Simulation summary

Formula; Space group; System; observed; Method; Result
InGa3As4; P-4m2; -; -; LDA; "lattice constant a 4.037 Å; lattice constant c 11.47 Å; density 5.540 g/cm³; mean distance to the nearest neighbour 2.458 Å; mean distance from In to its 4 nearest neighbours 2.579 Å"
WRuO4; P-421m; P dopant on an O site (next to 2 Ru and 1 W), on 1 of 16 sublattice sites; -; PBEsol; "lattice constant a 4.837 Å; lattice constant c 5.725 Å; mean distance from the doped site to its 3 nearest neighbours 2.128 Å; change in volume per atom 4.309 %"
In2O3; C2/m; -; In2O3 (phase not stated): density = 7.179 g/cm³ (cubic); PBEsol; "lattice constant a 12.12 Å; lattice constant b 3.314 Å; lattice constant c 6.864 Å; density 6.970 g/cm³; mean distance to the nearest neighbour 2.090 Å; β of the conventional cell 106.3 °"
InAlP2; P3m1; -; -; PBE; "lattice constant a 4.038 Å; lattice constant c 6.654 Å; density 3.600 g/cm³; mean distance to the nearest neighbour 2.432 Å; mean distance from In to its 4 nearest neighbours 2.539 Å"
K2NaCl3; P-3m1; Pb dopant on a Na site, on 1 of 4 sublattice sites; -; PBE; "lattice constant a 4.463 Å; lattice constant c 10.46 Å; mean distance from the doped site to its 6 nearest neighbours 3.132 Å; change in volume per atom 3.387 %"
bcc Fe; Im-3m; substitutional Ag atom, on 1 of 32 sublattice sites; -; r2SCAN; "lattice constant a 2.877 Å; mean distance from the doped site to its 8 nearest neighbours 2.576 Å; change in volume per atom 1.412 %"
Si; R-3m; Ga substituting for Si, under -2.4% of biaxial strain in the (111) plane, 1 in 32; -; PBEsol; "lattice constant a 3.751 Å; lattice constant c 9.555 Å; mean distance from the doped site to its 4 nearest neighbours 2.351 Å; change in volume per atom 0.307 %"
Pb2ZrTiO6; I4mm; Bi substituting for Pb, 25% Bi; -; PBE; "lattice constant a 5.762 Å; lattice constant c 8.449 Å; mean distance from the doped site to its 4 nearest neighbours 2.381 Å; change in volume per atom -0.359 %"
thortveitite (Sc2Si2O7); C2/m; -; a = 6.503, b = 8.498, c = 4.682 Å (structure refinement, on the paper's own axes), density = 3.3 g/cm³ (thortveitite); PBEsol; "lattice constant a 6.487 Å; lattice constant b 8.501 Å; lattice constant c 4.702 Å; density 3.387 g/cm³; mean distance to the nearest neighbour 1.715 Å; mean distance from Sc to its 6 nearest neighbours 2.117 Å"
PbCdS2; Pmn21; -; -; PBEsol; "lattice constant a 3.874 Å; lattice constant b 7.094 Å; lattice constant c 6.876 Å"
LiGaS2; R3m; Br substituting for S (next to 3 Ga and 1 Li), 7.14% Br; -; PBE; "lattice constant a 3.929 Å; lattice constant c 19.35 Å; mean distance from the doped site to its 4 nearest neighbours 2.778 Å; change in volume per atom 5.037 %"
AuZnP3; C2/m; Al substituting for Zn, 16.7% Al; -; PBEsol; "lattice constant a 5.984 Å; lattice constant b 14.73 Å; lattice constant c 4.613 Å; mean distance from the doped site to its 6 nearest neighbours 2.633 Å; change in volume per atom -0.236 %"
InAl2As3; P3m1; Mg dopant on an Al site (site 1 of 2), biaxially strained by -1% in the (0001) plane ({111} in cubic notation), substituted fraction 1/8; -; PBEsol; "lattice constant a 4.069 Å; lattice constant c 10.23 Å; mean distance from the doped site to its 4 nearest neighbours 2.548 Å; change in volume per atom 1.136 %"
Mg2Zn2S3Se; P3m1; Sb dopant on a Se site, at a (0001) biaxial strain of +1.6% (ordered structure's axes), site fraction 1/4; -; PBEsol; "lattice constant a 4.007 Å; lattice constant c 12.87 Å; mean distance from the doped site to its 4 nearest neighbours 2.572 Å; change in volume per atom 1.311 %"
As4P3Br3; -; nanosheet; -; PBE; "lattice constant a 3.651 Å; lattice constant b 24.72 Å; height between the outermost atoms 4.251 Å"
ZrSSe; -; nanosheet; -; PBE; "lattice constant a 3.741 Å; mean distance to the nearest neighbour 2.615 Å; height between the outermost atoms 3.026 Å; mean distance from S to its 3 nearest neighbours 2.567 Å"
In2AlPSb2; P3m1; -; -; PBEsol; "lattice constant a 4.355 Å; lattice constant c 10.80 Å; density 4.974 g/cm³; mean distance to the nearest neighbour 2.642 Å; shortest distance between two atoms 2.557 Å"
Al2NP; P3m1; -; -; PBEsol; "lattice constant a 3.459 Å; lattice constant c 5.767 Å"
Ca2Be4As3P; P1; Se substituting for As (site 2 of 3), 1 in 15; -; r2SCAN; "lattice constant a 3.844 Å; lattice constant b 6.658 Å; lattice constant c 7.742 Å; mean distance from the doped site to its 4 nearest neighbours 2.429 Å; change in volume per atom -0.008 %"
Cu2CdO4; I41/amd; -; -; LDA; "lattice constant a 5.429 Å; lattice constant c 11.01 Å"
NiSi2; Immm; In dopant on a Si site, +2% (110) epitaxial strain, dopant fraction 1/16; -; PBEsol; "lattice constant a 3.808 Å; lattice constant b 3.887 Å; lattice constant c 5.497 Å; mean distance from the doped site to its 4 nearest neighbours 2.473 Å; change in volume per atom 1.581 %"
ilmenite-type LiNbO3; R-3; Zn substituting for Li, 1 in 8; -; PBEsol; "lattice constant a 5.193 Å; lattice constant c 14.12 Å; mean distance from the doped site to its 6 nearest neighbours 2.141 Å; change in volume per atom -0.312 %"
Mg3ZnS3O; Amm2; -; -; r2SCAN; "lattice constant a 3.670 Å; lattice constant b 8.949 Å; lattice constant c 8.096 Å"
FePtNi2; Pmmm; -; -; PBEsol; "lattice constant a 2.605 Å; lattice constant b 3.519 Å; lattice constant c 5.235 Å; density 12.74 g/cm³; mean distance to the nearest neighbour 2.503 Å; shortest distance between two atoms 2.454 Å"
wurtzite InSb; P63mc; Te substituting for Sb, 5.56% Te; -; PBE; "lattice constant a 4.723 Å; lattice constant c 7.648 Å; mean distance from the doped site to its 4 nearest neighbours 2.994 Å; change in volume per atom 1.111 %"
CsOs2O6; I41/amd; -; -; r2SCAN; "lattice constant a 7.178 Å; lattice constant c 10.15 Å"
calcite-type AlBO3; -; Sn dopant on an Al site, on 1 of 8 sublattice sites; -; r2SCAN; "lattice constant a 4.524 Å; lattice constant c 14.13 Å; mean distance from the doped site to its 6 nearest neighbours 2.186 Å; change in volume per atom 5.518 %"
marcasite FeTe2; -; -; a = 5.26 Å (ε, oP6, on the paper's own axes), density = 8.057 g/cm³ (frohbergite, calculated from X-ray cell); PBE; "lattice constant a 5.246 Å; lattice constant b 6.247 Å; lattice constant c 3.890 Å; density 8.104 g/cm³; mean distance to the nearest neighbour 2.554 Å; shortest distance between two atoms 2.554 Å"
α-TiCl3; -; -; a = 6.158 Å (α, 298 K), density = 2.71 g/cm³ (α, X-ray diffraction); PBE+D3(BJ); "lattice constant a 5.955 Å; lattice constant c 17.61 Å; density 2.841 g/cm³; mean distance to the nearest neighbour 2.411 Å; mean spacing of the layers 5.870 Å"
Cd2Hg2ZnTe5; Cm; Sb dopant on a Cd site (site 2 of 2), on 1 of 6 sublattice sites; -; PBEsol; "lattice constant a 7.960 Å; lattice constant b 4.549 Å; lattice constant c 18.88 Å; mean distance from the doped site to its 4 nearest neighbours 2.988 Å; change in volume per atom 1.930 %"
Fe7Co; Im-3m; Mn dopant on a Co site, on 1 of 4 sublattice sites; -; PBE; "lattice constant a 5.683 Å; mean distance from the doped site to its 8 nearest neighbours 2.452 Å; change in volume per atom -0.274 %"
Ba3Sr; P63/mmc; -; -; PBEsol; "lattice constant a 8.624 Å; lattice constant c 7.094 Å"